Relaxed structures from a DFT study of Li on Ti's site in BaTiO3 (R3m)

They can include metastable forms and reference structures, such as a clean host or a free molecule. Learned potentials proposed many of the starting structures, and made any amorphous part.

A periodic cell (Ba12LiO36Ti11, charge -3), relaxed in r2SCAN with forces of up to 0.20 eV/Å left:
60
Lattice="-5.6797 6.5584 -4.6628 2.8399 8.198 4.6628 5.6797 6.5584 -4.6628" pbc="T T T"
Ba 0.027 13.111 -9.219
O 1.516 12.236 -7.064
O 2.839 9.85 -6.991
Ba 0.029 9.877 -6.921
Ti -2.766 8.172 -5.755
Li -0.004 13.097 -5.75
O -2.849 6.587 -4.678
O 4.213 9.037 -4.657
Ba 0.021 6.551 -4.609
O 2.817 6.573 -4.642
O -1.476 8.988 -4.619
O 1.394 9.004 -4.58
Ba -2.769 11.498 -4.629
Ba 2.823 11.506 -4.628
O 4.248 13.973 -4.585
Ba 0.026 16.337 -4.647
O 2.833 16.434 -4.602
O -0.016 11.346 -4.521
O 1.516 14.012 -4.51
Ti 0.088 9.863 -3.46
Ti 2.858 14.743 -3.515
Ti -2.82 4.919 -3.375
Ti 2.931 4.875 -3.423
Ti 5.728 9.825 -3.443
O 4.157 5.681 -2.375
O 5.662 8.335 -2.396
Ba 0.008 3.283 -2.277
O 2.808 3.282 -2.323
O -1.435 5.724 -2.332
O 1.384 5.747 -2.281
Ba -2.872 8.164 -2.258
O -0.04 8.157 -2.258
Ba 2.915 8.181 -2.261
O -1.477 10.642 -2.252
O 1.395 10.613 -2.282
O 4.218 10.69 -2.293
O 7.079 10.681 -2.324
Ba 0.028 13.116 -2.338
O 2.842 13.128 -2.264
Ba 5.691 13.109 -2.293
O 4.263 15.623 -2.254
O 1.398 15.627 -2.249
Ti 0.092 6.568 -1.128
Ti -2.766 11.489 -1.131
Ti 2.886 11.521 -1.095
Ti 5.722 16.33 -1.122
O 1.399 2.504 0.021
O -0.041 4.977 0.003
O 1.38 7.369 0.036
Ba 0.025 9.84 0.045
O -1.447 12.278 -0.015
O 1.429 12.283 -0.016
O 4.213 12.269 0.017
O 7.054 12.287 0.037
O 4.157 7.426 0.134
O 2.818 9.838 0.068
Ti 2.935 8.211 1.209
O 2.808 6.56 2.4
O 1.371 9.029 2.412
O 4.215 9.022 2.385

A periodic cell (Ba12LiO36Ti11, charge -1), relaxed in r2SCAN with forces of up to 0.24 eV/Å left:
60
Lattice="-5.6797 6.5584 -4.6628 2.8399 8.198 4.6628 5.6797 6.5584 -4.6628" pbc="T T T"
Ba -0.026 13.111 -9.259
O 1.527 12.212 -6.998
O 2.89 9.793 -6.934
Ba -0.056 9.924 -6.936
Li 0.089 13.222 -6.031
Ti -2.918 8.237 -5.826
Ti 2.725 8.281 -5.765
O -4.21 8.999 -4.671
O 1.437 18.791 -4.679
O 2.797 6.545 -4.642
O -2.773 6.555 -4.571
Ba -0.02 6.556 -4.615
O 4.274 9.02 -4.635
O -1.325 9.114 -4.59
O 1.433 9.086 -4.645
Ba 2.75 11.548 -4.619
O -1.253 13.663 -4.591
Ba -0.01 16.312 -4.636
O 2.906 16.443 -4.558
O -0.538 12.313 -4.538
O 1.623 14.049 -4.549
Ti -2.93 4.959 -3.463
Ti 2.783 14.851 -3.467
Ti 2.82 4.995 -3.434
Ti 5.568 9.791 -3.437
Ti -0.066 9.688 -3.246
O 4.17 5.663 -2.477
O 5.702 8.309 -2.411
O 1.391 10.651 -2.373
Ba -0.019 3.257 -2.313
O -1.369 5.743 -2.26
O 1.421 5.694 -2.321
Ba -2.916 8.172 -2.266
O 0.048 8.171 -2.278
O 4.264 10.637 -2.345
O -4.212 10.67 -2.281
O -2.794 13.07 -2.255
Ba 5.65 13.118 -2.262
O 1.495 15.594 -2.253
O 0.002 17.967 -2.304
Ba 2.886 8.131 -2.235
O -1.378 10.577 -2.243
Ba 0.024 13.146 -2.221
O 2.882 13.084 -2.246
O -1.354 15.544 -2.243
O 4.339 15.613 -2.249
Ti -0.092 6.465 -1.062
Ti -2.926 11.495 -1.142
Ti 2.854 11.563 -1.126
O -0.02 4.938 0.009
Ba 2.781 4.875 0.03
O -1.321 7.382 0.042
O 2.938 9.648 0.048
O 1.498 12.199 0.018
O 4.24 12.192 -0.01
O 1.48 7.33 0.085
Ba 0.006 9.848 0.087
O -1.36 12.308 0.062
Ti 2.738 8.172 1.247
O 1.497 8.953 2.361

A periodic cell (Ba12LiO36Ti11, charge +1, atomic moments summing to 1.7 μB), relaxed in r2SCAN with forces of up to 0.49 eV/Å left:
60
Lattice="-5.6797 6.5584 -4.6628 2.8399 8.198 4.6628 5.6797 6.5584 -4.6628" pbc="T T T"
Ba -0.012 13.105 -9.27
Ba -0.043 9.859 -6.976
O 1.524 12.188 -6.994
O 2.873 9.792 -6.934
Li 0.124 13.194 -6.225
Ti -2.9 8.212 -5.795
Ti 2.738 8.285 -5.754
O -4.2 8.982 -4.679
O -1.358 13.842 -4.665
O 1.464 18.796 -4.681
Ba -0.027 6.543 -4.607
O 2.81 6.539 -4.623
O -2.788 6.552 -4.581
O 4.261 9.016 -4.633
O -1.335 9.11 -4.617
O 1.423 9.08 -4.643
Ba 2.8 11.518 -4.603
O -0.645 12.691 -4.598
Ba 0.023 16.351 -4.639
O 2.916 16.392 -4.574
O 1.586 13.986 -4.517
Ti -2.919 4.928 -3.437
Ti 2.804 4.951 -3.396
Ti 5.571 9.787 -3.419
Ti 2.774 14.803 -3.449
Ti -0.05 9.645 -3.252
O 4.169 5.662 -2.437
O 5.7 8.302 -2.413
O 1.381 10.651 -2.387
Ba -0.008 3.256 -2.299
O -1.375 5.723 -2.251
O 1.428 5.688 -2.313
Ba -2.905 8.166 -2.259
O 0.03 8.152 -2.259
Ba 2.862 8.168 -2.272
O -1.359 10.621 -2.317
O 4.275 10.633 -2.33
O -4.201 10.664 -2.275
O -2.765 13.084 -2.272
Ba 5.668 13.093 -2.273
O -1.354 15.537 -2.271
O 1.493 15.573 -2.262
O 0.006 17.979 -2.31
O 2.89 13.082 -2.233
O 4.339 15.586 -2.219
Ba 0.054 13.124 -2.124
Ti -0.088 6.452 -1.055
Ti -2.913 11.503 -1.143
Ti 2.858 11.54 -1.104
O 0.005 4.92 0.02
O 1.504 12.199 0.024
O 4.253 12.212 -0.001
Ba 2.728 4.818 0.061
O 1.525 7.336 0.083
O -1.314 7.354 0.054
O 2.922 9.697 0.059
Ba 0.002 9.831 0.071
O -1.36 12.283 0.067
Ti 2.709 8.222 1.289
O 1.464 8.976 2.388

A periodic cell (Ba12LiO36Ti11, atomic moments summing to 0.9 μB), relaxed in r2SCAN with forces of up to 0.15 eV/Å left:
60
Lattice="-5.6797 6.5584 -4.6628 2.8399 8.198 4.6628 5.6797 6.5584 -4.6628" pbc="T T T"
Ba -0.018 13.107 -9.261
Ba -0.032 9.844 -6.986
O 1.526 12.183 -6.983
O 2.885 9.793 -6.932
Li 0.12 13.187 -6.221
Ti -2.91 8.215 -5.815
Ti 2.729 8.255 -5.764
O -4.202 8.985 -4.675
O -1.365 13.855 -4.663
O 1.463 18.802 -4.681
O -2.781 6.546 -4.574
Ba -0.016 6.542 -4.615
O 2.816 6.549 -4.616
O 4.274 9.024 -4.629
O -1.324 9.121 -4.612
O 1.422 9.076 -4.64
Ba 2.808 11.506 -4.606
O -0.637 12.713 -4.588
Ba 0.015 16.358 -4.641
O 2.894 16.395 -4.593
O 1.585 13.978 -4.514
Ti 2.774 14.808 -3.459
Ti -2.918 4.921 -3.436
Ti 2.834 4.985 -3.402
Ti 5.568 9.78 -3.428
Ti -0.049 9.644 -3.255
O 4.186 5.639 -2.403
O 5.706 8.303 -2.404
O 1.37 10.652 -2.397
Ba -0.013 3.258 -2.303
O 1.435 5.693 -2.305
Ba -2.905 8.16 -2.265
O 0.033 8.153 -2.256
Ba 2.873 8.165 -2.284
O -1.362 10.624 -2.317
O 4.273 10.632 -2.327
O -4.206 10.666 -2.28
O -2.771 13.081 -2.276
Ba 5.659 13.108 -2.263
O -1.36 15.53 -2.268
O 1.486 15.567 -2.265
O 0.008 17.966 -2.298
O -1.365 5.729 -2.248
O 2.884 13.076 -2.233
O 4.327 15.596 -2.238
Ba 0.051 13.126 -2.117
Ti -2.916 11.498 -1.152
Ti -0.084 6.451 -1.053
Ti 2.872 11.543 -1.099
O 0.01 4.925 0.023
O -1.319 7.358 0.048
O 1.502 12.199 0.025
O 4.249 12.203 0.005
Ba 2.734 4.821 0.054
O 1.516 7.331 0.082
O 2.908 9.687 0.06
Ba -0.008 9.838 0.081
O -1.359 12.288 0.067
Ti 2.705 8.22 1.282
O 1.461 8.973 2.39

A periodic cell (Ba26LiO78Ti25, charge -3), relaxed in r2SCAN:
130
Lattice="-2.8399 11.4772 -4.6628 -8.5196 -1.6396 -9.3255 -5.6797 6.5584 9.3255" pbc="T T T"
Ba -11.296 9.836 -13.803
O -9.762 8.954 -11.589
O -9.873 4.124 -11.478
Li -11.303 9.839 -10.354
O -8.456 3.347 -9.193
Ba -8.513 8.222 -9.234
O -9.902 5.737 -9.139
O -11.319 8.084 -9.067
O -12.835 10.708 -9.071
O -9.779 10.719 -9.084
O -7.026 10.677 -9.13
O -14.17 13.111 -9.119
Ti -8.457 1.55 -8.069
Ti -11.271 6.568 -8.102
Ti -8.488 11.497 -8.105
O -8.46 0.144 -6.923
Ba -8.465 4.918 -6.891
Ba -11.293 9.838 -6.934
Ba -5.63 9.85 -6.874
O -9.91 2.498 -6.804
O -7.011 2.508 -6.813
O -11.32 4.867 -6.757
O -5.622 4.907 -6.792
O -12.771 7.38 -6.773
O -9.882 7.357 -6.795
O -7.072 7.374 -6.819
O -8.459 9.805 -6.807
O -12.707 12.302 -6.802
O -9.868 12.304 -6.799
Ti -11.295 3.259 -5.783
Ti -5.628 3.271 -5.792
Ti -8.41 8.229 -5.766
Ti -11.363 13.137 -5.762
Ba -8.463 1.574 -4.561
Ba -11.292 6.557 -4.553
Ba -8.464 11.473 -4.561
O -5.604 1.655 -4.478
O -9.858 4.085 -4.451
O -7.063 4.099 -4.467
O -4.18 4.128 -4.459
O -8.47 6.494 -4.462
Ba -5.632 6.563 -4.548
O -12.714 9.023 -4.466
O -9.925 9.014 -4.476
O -7.113 8.969 -4.525
O -4.25 9.002 -4.499
O -11.29 11.422 -4.478
Ba -14.145 11.491 -4.538
O -5.654 11.453 -4.495
O -15.536 13.926 -4.501
O -12.645 13.896 -4.534
O -9.829 13.944 -4.452
Ti -8.46 4.899 -3.459
Ti -2.782 4.929 -3.457
Ti -11.304 9.83 -3.469
Ti -5.549 9.884 -3.412
Ti -14.229 14.764 -3.379
O -4.333 10.58 -2.261
O -8.447 3.241 -2.152
Ba -11.308 3.274 -2.196
Ba -5.63 3.273 -2.213
Ba -14.136 8.198 -2.204
Ba -8.466 8.189 -2.233
Ba -2.779 8.255 -2.186
O -12.737 10.661 -2.159
O -14.113 13.089 -2.169
Ba -11.322 13.114 -2.229
Ba -5.566 13.081 -2.196
O -4.155 0.862 -2.12
O -2.789 3.271 -2.133
O -12.7 5.748 -2.119
O -9.9 5.743 -2.14
O -7.021 5.729 -2.116
O -4.225 5.75 -2.123
O -5.657 8.138 -2.14
O -11.291 8.159 -2.14
O -9.878 10.666 -2.132
O -7.107 10.653 -2.146
O -8.464 13.082 -2.124
O -12.659 15.588 -2.143
Ti -2.771 1.649 -1.124
Ti -11.307 6.536 -1.119
Ti -5.602 6.562 -1.119
Ti -14.145 11.415 -1.098
Ti -8.462 11.477 -1.132
Ba -8.472 4.9 0.113
Ba -2.771 4.922 0.121
Ba -11.315 9.832 0.106
Ba -5.573 9.857 0.089
Ba -8.473 14.754 0.115
O -4.208 2.474 0.222
O -1.351 2.502 0.166
O -11.266 4.894 0.16
O -5.62 4.879 0.216
O -12.72 7.411 0.16
O -9.857 7.388 0.212
O -7.071 7.389 0.211
O -4.209 7.355 0.204
O -8.465 9.807 0.206
O -12.698 12.329 0.187
O -9.919 12.306 0.196
O -7.066 12.3 0.196
O -11.305 14.74 0.202
Ti -5.615 3.274 1.21
Ti -8.464 8.195 1.199
Ti -11.316 13.122 1.195
Ti -5.633 13.115 1.205
Ba -5.618 6.551 2.447
Ba -8.479 11.479 2.443
O -7.052 4.115 2.55
O -4.18 4.097 2.55
Ba -11.354 6.521 2.467
O -8.457 6.54 2.537
O -9.905 9.035 2.534
O -7.028 9.03 2.545
O -5.648 11.45 2.548
O -9.873 13.95 2.521
O -7.101 13.948 2.544
O -8.475 16.379 2.544
Ti -8.481 4.928 3.544
Ti -5.622 9.842 3.536
Ti -8.475 14.76 3.54
Ba -8.47 8.199 4.782
O -7.009 5.761 4.88
O -4.235 5.757 4.888
O -5.631 8.176 4.882
O -7.076 10.676 4.872
O -8.477 13.101 4.871
Ti -5.622 6.559 5.873
O -7.055 7.4 7.211

A periodic cell (Ba26LiO78Ti25, charge -1), relaxed in r2SCAN:
130
Lattice="-2.8399 11.4772 -4.6628 -8.5196 -1.6396 -9.3255 -5.6797 6.5584 9.3255" pbc="T T T"
O -9.895 8.965 -11.635
O -9.989 4.163 -11.511
Li -11.309 9.973 -10.645
Ba -8.626 8.262 -9.256
O -8.607 3.408 -9.219
O -10.092 5.908 -9.189
O -11.999 9.109 -9.153
O -12.734 10.437 -9.186
O -7.096 10.695 -9.181
O -9.817 10.779 -9.164
O -14.178 13.043 -9.224
Ti -8.573 1.582 -8.134
Ti -8.582 11.536 -8.142
Ti -11.415 6.379 -7.923
O -8.57 0.177 -6.992
O -7.122 2.532 -6.861
O -11.421 4.92 -6.853
Ba -8.557 4.928 -6.923
O -10.089 7.432 -6.931
O -7.197 7.387 -6.87
Ba -5.743 9.873 -6.932
O -12.796 12.303 -6.875
O -10.029 2.528 -6.844
O -5.734 4.929 -6.849
O -8.559 9.828 -6.848
Ba -11.371 9.906 -6.848
O -9.958 12.338 -6.848
Ti -5.743 3.273 -5.831
Ti -8.505 8.265 -5.791
Ti -11.473 13.17 -5.81
Ti -11.396 3.124 -5.735
Ba -8.542 1.558 -4.596
Ba -5.756 6.563 -4.593
O -7.226 8.968 -4.593
O -4.335 8.987 -4.605
Ba -14.254 11.506 -4.554
Ba -8.578 11.516 -4.602
O -5.784 11.457 -4.571
Ba -2.9 11.503 -4.554
O -15.649 13.932 -4.567
O -12.764 13.919 -4.593
O -5.693 1.704 -4.527
O -9.984 4.094 -4.504
O -7.185 4.118 -4.517
O -4.283 4.163 -4.508
O -8.608 6.513 -4.538
Ba -11.4 6.571 -4.548
O -10.024 9.033 -4.512
O -12.818 9.05 -4.5
O -11.397 11.456 -4.489
O -9.941 13.977 -4.504
Ti -8.589 4.904 -3.516
Ti -2.891 4.943 -3.502
Ti -11.417 9.84 -3.501
Ti -5.734 9.932 -3.421
Ti -14.353 14.769 -3.417
O -4.432 10.589 -2.409
Ba -5.732 3.301 -2.259
Ba -14.25 8.215 -2.25
Ba -8.594 8.195 -2.277
Ba -11.434 13.15 -2.275
O -4.256 0.89 -2.173
Ba -11.422 3.282 -2.221
O -8.563 3.266 -2.204
O -2.892 3.297 -2.182
O -12.811 5.765 -2.184
O -10.014 5.762 -2.19
O -7.134 5.753 -2.17
O -4.336 5.785 -2.159
O -11.402 8.185 -2.186
O -5.778 8.157 -2.212
Ba -2.922 8.266 -2.211
O -12.862 10.694 -2.182
O -9.986 10.687 -2.172
O -7.212 10.658 -2.228
O -14.228 13.13 -2.222
O -8.566 13.092 -2.162
Ba -5.68 13.067 -2.24
O -12.781 15.61 -2.193
Ti -2.881 1.666 -1.172
Ti -11.427 6.539 -1.158
Ti -5.744 6.578 -1.18
Ti -14.256 11.444 -1.153
Ti -8.626 11.501 -1.171
O -1.468 2.527 0.113
O -11.395 4.922 0.105
Ba -8.588 4.918 0.075
Ba -2.89 4.922 0.071
O -12.846 7.45 0.098
Ba -11.437 9.849 0.066
Ba -5.823 9.821 0.057
O -10.013 12.32 0.135
O -12.815 12.355 0.142
Ba -8.603 14.76 0.086
O -4.319 2.497 0.186
O -5.71 4.922 0.18
O -9.983 7.4 0.158
O -7.201 7.395 0.16
O -4.304 7.503 0.167
O -8.608 9.819 0.158
O -7.119 12.308 0.155
O -11.421 14.753 0.156
Ti -5.737 3.301 1.164
Ti -8.614 8.192 1.154
Ti -11.444 13.133 1.154
Ti -5.86 13.075 1.338
Ba -11.449 6.548 2.412
Ba -5.768 6.542 2.414
Ba -8.622 11.476 2.417
O -7.111 13.902 2.42
O -7.157 4.126 2.503
O -4.275 4.116 2.524
O -8.567 6.561 2.483
O -10.015 9.048 2.481
O -4.352 9.033 2.515
O -7.128 9.058 2.506
O -5.736 11.484 2.482
O -9.951 13.953 2.464
O -8.56 16.376 2.478
Ti -8.613 4.947 3.505
Ti -5.735 9.807 3.512
Ti -8.686 14.821 3.582
Ba -8.576 8.217 4.74
O -7.097 5.777 4.825
O -4.317 5.75 4.833
O -5.723 8.201 4.813
O -7.177 10.703 4.825
O -8.57 13.131 4.814
Ti -5.727 6.558 5.833
O -7.155 7.412 7.15

A periodic cell (Ba26LiO78Ti25, atomic moments summing to 0.9 μB), relaxed in r2SCAN with forces of up to 0.11 eV/Å left:
130
Lattice="-2.8399 11.4772 -4.6628 -8.5196 -1.6396 -9.3255 -5.6797 6.5584 9.3255" pbc="T T T"
O -9.895 8.935 -11.606
O -9.977 4.149 -11.5
Li -11.296 9.939 -10.835
O -8.596 3.394 -9.201
O -10.073 5.89 -9.179
Ba -8.584 8.242 -9.245
O -12.123 9.5 -9.209
O -12.827 10.65 -9.24
O -7.121 10.69 -9.162
O -14.209 13.077 -9.186
O -9.865 10.729 -9.097
Ti -8.567 1.579 -8.13
Ti -8.58 11.512 -8.13
Ti -11.395 6.36 -7.901
O -8.569 0.171 -6.984
Ba -8.545 4.93 -6.912
O -10.086 7.447 -6.941
O -7.191 7.39 -6.853
Ba -5.74 9.881 -6.907
O -12.808 12.291 -6.878
O -10.033 2.528 -6.826
O -7.119 2.527 -6.849
O -11.419 4.915 -6.826
O -5.726 4.919 -6.825
O -12.843 7.435 -6.848
O -8.55 9.83 -6.817
O -9.98 12.338 -6.814
Ba -11.344 9.892 -6.745
Ti -5.743 3.273 -5.821
Ti -8.487 8.268 -5.764
Ti -11.459 13.174 -5.801
Ti -11.399 3.125 -5.719
Ba -8.528 1.612 -4.59
Ba -5.752 6.566 -4.577
O -7.216 8.97 -4.562
O -4.33 8.999 -4.559
Ba -8.565 11.514 -4.576
Ba -2.894 11.505 -4.563
O -12.779 13.908 -4.573
O -5.712 1.671 -4.511
O -9.981 4.101 -4.488
O -7.177 4.118 -4.507
O -4.279 4.15 -4.495
O -8.602 6.512 -4.523
Ba -11.399 6.575 -4.533
O -12.811 9.048 -4.483
O -10.022 9.031 -4.488
O -11.396 11.448 -4.477
O -5.757 11.45 -4.524
Ba -14.251 11.506 -4.52
O -15.652 13.928 -4.546
O -9.948 13.982 -4.489
Ti -8.589 4.91 -3.508
Ti -2.893 4.939 -3.493
Ti -11.421 9.846 -3.458
Ti -5.703 9.933 -3.386
Ti -14.35 14.77 -3.418
Ba -5.733 3.293 -2.252
Ba -8.588 8.194 -2.259
O -4.411 10.582 -2.324
Ba -11.433 13.144 -2.26
Ba -5.707 13.104 -2.264
Ba -11.423 3.303 -2.203
O -8.568 3.266 -2.187
O -2.89 3.289 -2.18
O -12.813 5.766 -2.164
O -10.01 5.761 -2.172
O -7.128 5.752 -2.155
O -4.33 5.78 -2.151
Ba -14.251 8.215 -2.235
O -11.398 8.184 -2.167
O -5.769 8.159 -2.186
Ba -2.901 8.222 -2.221
O -12.848 10.677 -2.164
O -7.196 10.659 -2.189
O -14.22 13.109 -2.198
O -12.777 15.606 -2.179
O -4.262 0.881 -2.148
O -9.976 10.686 -2.147
O -8.563 13.096 -2.146
Ti -2.877 1.674 -1.171
Ti -11.425 6.548 -1.15
Ti -5.746 6.567 -1.171
Ti -8.609 11.499 -1.159
Ti -14.255 11.446 -1.134
O -1.467 2.524 0.122
O -11.4 4.911 0.131
Ba -8.593 4.916 0.09
Ba -2.886 4.921 0.075
O -12.844 7.442 0.113
Ba -11.433 9.848 0.089
Ba -5.864 9.766 0.098
Ba -8.612 14.768 0.098
O -4.321 2.5 0.191
O -5.711 4.928 0.187
O -9.986 7.395 0.179
O -7.197 7.391 0.176
O -4.272 7.537 0.172
O -8.586 9.815 0.177
O -12.797 12.35 0.16
O -9.999 12.321 0.162
O -7.081 12.312 0.175
O -11.418 14.755 0.175
Ti -5.736 3.307 1.172
Ti -8.626 8.178 1.178
Ti -11.429 13.13 1.17
Ti -5.897 13.134 1.403
Ba -11.458 6.536 2.434
Ba -5.767 6.547 2.422
Ba -8.624 11.469 2.433
O -7.159 4.129 2.515
O -4.28 4.119 2.534
O -8.575 6.561 2.499
O -10.012 9.035 2.495
O -7.111 9.064 2.519
O -5.707 11.496 2.472
O -7.146 13.923 2.469
O -9.959 13.961 2.495
O -8.571 16.38 2.506
Ti -8.606 4.936 3.511
Ti -5.73 9.823 3.525
Ti -8.693 14.835 3.597
Ba -8.582 8.212 4.749
O -7.104 5.781 4.839
O -4.325 5.758 4.849
O -5.713 8.205 4.813
O -7.16 10.699 4.819
O -8.574 13.122 4.838
Ti -5.725 6.568 5.829
O -7.155 7.414 7.165

A periodic cell (Ba12LiO36Ti11, atomic moments summing to 0.8 μB), relaxed in r2SCAN with forces of up to 0.52 eV/Å left:
60
Lattice="-5.6797 6.5584 -4.6628 2.8399 8.198 4.6628 5.6797 6.5584 -4.6628" pbc="T T T"
O -2.785 9.882 -6.915
O 2.788 9.868 -6.921
O -0.604 12.288 -6.879
O 0.773 12.302 -6.87
O 1.457 17.29 -6.925
Li 0.005 13.472 -5.5
Ba 2.787 11.48 -4.656
Ba 0.013 16.356 -4.665
Ba -0.006 6.57 -4.635
O -1.434 8.976 -4.563
O 1.418 8.977 -4.57
O 4.258 9.064 -4.626
Ba -2.805 11.487 -4.625
O 4.252 13.944 -4.583
O 2.842 16.383 -4.551
O 1.393 18.861 -4.555
O -2.91 6.517 -4.516
O 2.908 6.501 -4.5
O -0.013 11.333 -4.455
O 1.523 13.992 -4.505
Ti -0.015 9.786 -3.539
Ti 5.683 9.773 -3.524
Ti 2.853 14.73 -3.546
O 5.679 8.403 -2.354
Ba -0.019 13.112 -2.375
Ba 5.691 13.122 -2.354
Ba -0.01 3.276 -2.285
O -1.494 5.733 -2.259
O 1.479 5.728 -2.262
Ba -2.887 8.19 -2.297
Ba 2.876 8.164 -2.315
O 4.22 10.715 -2.3
Ba 2.844 17.902 -2.31
O -0.008 8.131 -2.233
O -1.465 10.642 -2.202
O 1.448 10.615 -2.232
O -2.837 13.12 -2.228
O 2.832 13.09 -2.227
O -1.39 15.641 -2.245
O 1.376 15.582 -2.201
O 4.307 15.569 -2.194
Ti 2.833 11.417 -1.294
Ti -0.013 6.508 -1.179
Ti -2.845 11.477 -1.215
Ti -0.003 16.414 -1.203
Ti 5.677 16.424 -1.202
O 1.42 2.514 0.034
O -0.001 4.987 0.016
Ba -0.019 9.789 0.002
O 1.407 12.299 0.042
O 1.424 7.404 0.075
O 4.146 7.455 0.134
O 2.831 9.864 0.078
O -1.403 12.315 0.103
O 4.254 12.278 0.051
Ti 0.093 13.023 1.011
Ti 5.564 13.008 1.022
Ti 2.818 8.215 1.085
O 1.371 9.072 2.422
Ba 2.834 8.238 4.564

A periodic cell (Ba26LiO78Ti25, atomic moments summing to 0.8 μB), relaxed in r2SCAN with forces of up to 0.11 eV/Å left:
130
Lattice="-2.8399 11.4772 -4.6628 -8.5196 -1.6396 -9.3255 -5.6797 6.5584 9.3255" pbc="T T T"
O -9.904 4.09 -11.595
O -10.585 9.022 -11.525
Li -11.353 10.232 -10.187
O -8.501 3.342 -9.313
Ba -8.581 8.187 -9.322
O -9.959 5.713 -9.246
O -12.894 10.721 -9.185
O -9.833 10.726 -9.172
O -7.09 10.661 -9.238
O -14.228 13.113 -9.232
O -11.382 8.061 -9.114
Ti -8.512 1.548 -8.198
Ti -11.369 6.508 -8.236
Ti -8.496 11.487 -8.239
O -8.515 0.2 -7.009
Ba -8.521 4.894 -7.003
Ba -11.369 9.818 -7.029
Ba -5.681 9.826 -7.019
O -9.984 2.51 -6.93
O -7.06 2.518 -6.932
O -11.388 4.868 -6.872
O -5.667 4.902 -6.911
O -9.923 7.346 -6.887
O -7.139 7.373 -6.916
O -8.516 9.789 -6.894
O -12.751 12.312 -6.896
O -9.935 12.311 -6.9
Ti -11.372 3.258 -5.914
Ti -5.673 3.264 -5.924
Ti -8.555 8.167 -5.94
Ti -11.327 13.093 -5.942
Ba -8.52 1.648 -4.677
Ba -11.369 6.538 -4.655
Ba -5.679 6.507 -4.68
Ba -14.198 11.429 -4.665
Ba -8.516 11.478 -4.663
O -5.653 1.641 -4.577
O -9.915 4.104 -4.563
O -7.124 4.108 -4.57
O -4.233 4.103 -4.583
O -8.521 6.526 -4.56
O -12.747 9.022 -4.574
O -9.955 9.016 -4.581
O -7.103 8.996 -4.6
O -4.289 9.002 -4.553
O -11.339 11.441 -4.587
O -15.6 13.927 -4.577
O -12.768 13.92 -4.604
O -9.912 13.931 -4.567
O -5.618 11.407 -4.482
Ti -8.525 4.911 -3.582
Ti -2.831 4.884 -3.598
Ti -5.776 9.72 -3.64
Ti -11.353 9.829 -3.602
Ti -14.11 14.622 -3.631
O -2.85 3.244 -2.254
Ba -11.367 3.28 -2.347
Ba -5.674 3.279 -2.336
Ba -2.815 8.055 -2.335
Ba -14.189 8.193 -2.331
O -11.342 8.164 -2.252
Ba -8.536 8.173 -2.312
O -12.778 10.691 -2.268
Ba -11.347 13.087 -2.315
Ba -5.626 13.117 -2.317
O -14.229 13.165 -2.271
O -4.215 0.817 -2.196
O -8.504 3.247 -2.239
O -12.747 5.746 -2.249
O -9.962 5.73 -2.217
O -4.296 5.734 -2.241
O -7.068 5.771 -2.237
O -5.64 8.223 -2.239
O -3.427 10.646 -2.205
O -9.858 10.656 -2.249
O -7.008 10.654 -2.222
O -8.495 13.067 -2.248
O -12.861 15.581 -2.228
Ti -2.819 1.657 -1.249
Ti -5.666 6.543 -1.227
Ti -11.368 6.572 -1.241
Ti -14.195 11.386 -1.194
Ti -8.48 11.477 -1.238
O -1.41 2.489 0.038
Ba -8.518 4.92 0
Ba -2.829 4.896 0.004
O -12.778 7.406 0.036
Ba -11.354 9.834 -0.008
Ba -5.629 9.839 0.029
Ba -8.536 14.748 -0.006
O -4.275 2.46 0.101
O -5.691 4.875 0.084
O -4.274 7.333 0.086
O -9.922 7.38 0.09
O -7.124 7.385 0.085
O -8.505 9.797 0.085
O -12.755 12.326 0.075
O -9.965 12.303 0.073
O -7.114 12.302 0.088
O -11.378 14.728 0.087
O -11.411 4.856 0.167
Ti -5.671 3.259 1.079
Ti -8.52 8.193 1.078
Ti -11.37 13.107 1.076
Ti -5.701 13.128 1.092
Ba -5.698 6.53 2.331
Ba -11.409 6.55 2.338
Ba -8.526 11.469 2.321
O -7.173 4.088 2.419
O -4.257 4.085 2.418
O -8.544 6.51 2.413
O -9.961 9.014 2.408
O -7.084 9.012 2.409
O -5.698 11.432 2.436
O -9.925 13.95 2.421
O -7.141 13.949 2.442
O -8.533 16.364 2.415
O -4.31 8.992 2.451
Ti -8.562 4.909 3.416
Ti -5.687 9.81 3.411
Ti -8.528 14.747 3.417
O -7.085 5.739 4.738
Ba -8.521 8.181 4.653
O -8.526 13.059 4.743
O -4.301 5.745 4.754
O -5.695 8.163 4.759
O -7.125 10.641 4.751
Ti -5.692 6.543 5.726
O -7.126 7.38 7.079
Ba -5.671 6.57 9.224
